NaLuS2(11-20) surface (R-3m), 7.7 Å thick
functional: PBEsol
electron affinity: 2.62 eV

HfTiS6 (Pm), sheet, 2 layers
functional: LDA
remark: doubtful
electron affinity: 5.78 eV

rhombohedral GeSe (R3m), nanosheet, N = 2 layers
functional: PBEsol
remark: doubtful
electron affinity: 4.61 eV
lab value: GeSe (Pnma): electron affinity = 4.27 eV (ionisation energy less the band gap)

As2Se3 (P21/c), sheet, 1 layer
functional: PBEsol+D3
electron affinity: 3.90 eV

In3Ga3Se2STe3, sheet
functional: PBEsol
remark: doubtful
electron affinity: 4.51 eV

rhombohedral BiI3, nanosheet, N = 2 layers
functional: revTPSS
electron affinity: 3.89 eV

InBi (F-43m), (110) surface, 9.7 Å film
functional: PBE
electron affinity: 3.98 eV

Sn3S2Se4 (R3), nanosheet, 1 monolayer
functional: PBE+D3(BJ)
remark: doubtful
electron affinity: 5.27 eV

In3Al2P5 (I-4m2), (100) surface, 8.1 Å film
functional: r²SCAN
electron affinity: 4.06 eV

In2Ga2AlSb5(11-20) surface (R3m), 6.8 Å thick
functional: BLYP
electron affinity: 3.98 eV

ZnO(110) surface (F-43m), 6.4 Å thick
functional: PBEsol
electron affinity: 4.69 eV
lab value: ZnO (P63mc): electron affinity = 4.35 eV (approximate)

Ge3SSeTe(010) surface (Cm), 6.0 Å thick
functional: PBE
electron affinity: 4.35 eV